Simulation summary

When SrNiSeO6 (P312) is calculated with LDA, the calculated minimum direct band gap is 1.188 eV.

We ran r2SCAN+D3(BJ) on RhAlBr6 (C2) and found that its calculated minimum direct band gap is 1.908 eV.

When CsBaF3 (R3c) is calculated with PBEsol, the calculated minimum direct band gap is 5.776 eV.

We ran HSE12 on Ti3Sn2S5Se5 (P3m1) (at 4 GPa) (remark: doubtful) and found that its calculated minimum direct band gap is 0.618 eV.

When Sr4SSe3 (Pmmm) is calculated with HSE06, the calculated minimum direct band gap is 3.147 eV.

We ran HSE06 on CuGa3As2Se2 (P-4m2) (at 1.5 GPa) and found that its calculated minimum direct band gap is 1.051 eV.

When CaAgInSe3 (Cm) is calculated with PBE0, the calculated minimum direct band gap is 1.954 eV.

We ran HSE06 on Pb5S4Te (C2/m) and found that its calculated minimum direct band gap is 0.964 eV.

In the lab, unstrained Ga2O3 (β, C2/m) shows a smallest direct gap of 4.9 eV (ARPES). When β-Ga2O3 (+2.4% biaxial strain in the (100) plane) is calculated with B3PW91, the calculated minimum direct band gap is 4.291 eV.

In experiments on AgGaTe2 (I-42d), the band gap is 1.15 eV. We ran WC on AgGaTe2 (I-42d) and found that its calculated minimum direct band gap is 0.215 eV.

When Sc3BiSeTe5 (Cm) is calculated with HISS, the calculated minimum direct band gap is 1.684 eV.

When Rb2NaInF6 (I4/m) (+3.6% biaxial strain in the (110) plane, other dimensions held) is calculated with BLYP+D3(BJ), the calculated minimum direct band gap is 4.855 eV.

In experiments on unstrained SiO2 (P42/mnm), the optical gap is 8.75 eV (single crystal, 290 K, optical absorption threshold). When α-cristobalite SiO2 (+1% biaxial strain in the (001) plane) is calculated with evGW0@PBEsol, the calculated minimum direct band gap is 8.975 eV.

When Ba2SrBi2 (P-3m1) is calculated with HSE06, the calculated minimum direct band gap is 0.526 eV.

Experiment gives Ga0.25Al0.75N (alloy, P63mc) a band gap of 5.2 eV (film, doped, 295 K, photoluminescence). When ordered Ga0.25Al0.75N (C2/m) is calculated with MGGAC, the calculated minimum direct band gap is 4.795 eV.

Measurements on Ta2O5 (Amm2) find a band gap of 4.0 eV (powder, diffuse reflectance). We ran BEEF-vdW on Ta2O5 (Cmmm) (started as Cmmm) and found that its calculated minimum direct band gap is 2.869 eV.

When ScBiSe3 (P21/m) is calculated with HSE06, the calculated minimum direct band gap is 1.899 eV.

We ran HSE06 on ordered Mg0.2Zn0.8S (R3m) and found that its calculated minimum direct band gap is 3.380 eV and its harmonic average of the effective mass of holes over crystal directions is 0.487 m_0.

We ran SCAN on LiRhF4 (Cmmm) (+2.4% uniaxial strain along [010]) and found that its calculated minimum direct band gap is 2.219 eV.

When ordered GaSe0.75S0.25 (Cm) is calculated with HSE06+D3(BJ), the calculated minimum direct band gap is 1.965 eV.

When MgSnO3 (P21/m) is calculated with DD-RSH-CAM, the calculated minimum direct band gap is 5.213 eV.

When ScGaAl2N4 (P-42m) (+0.5% biaxial strain in the (001) plane) is calculated with SCAN+rVV10, the calculated minimum direct band gap is 3.826 eV.

Experimentally, MgSe (zinc blende, F-43m) has a band gap of 4.05 eV (300 K). We ran HSE06 on MgSe (R3m) and found that its calculated minimum direct band gap is 3.635 eV.

We ran BLYP on LuIn3GaN5 (R3m) and found that its calculated minimum direct band gap is 0.173 eV.